Computed values

crystal, symmetry, system, observed, method, computed E_gap [eV]
CuNbO₃, P2₁/c, -, "CuNbO3 (monoclinic, C2/m): band gap 2.0 eV", SG4, 0.71
InAl4As2Sb3, Cm, "(010) surface, 4.3 Å film", -, HSE12, 2.41
I₆MnSbTl, P312, "(11-20) surface plane, 7.5 Å film", -, HSE06, 3.17
Al₅Co₂Ni, I4mm, -, -, HSE12, 0.00
zinc-blende beryllium polonide, -, "(110) surface plane, 6.2 Å film", -, HISS+SOC, 1.29
NbTi₂Zn₃, P4/mmm, -, -, r²SCAN+D3(BJ), 0.00
Rb2AgPS4, P-1, -, "band gap 2.6 eV (298 K, diffuse reflectance)", rev-vdW-DF2, 2.20
CoRh, P4/mmm, "(101) surface plane, 10.5 Å film", -, HSE06, 0.00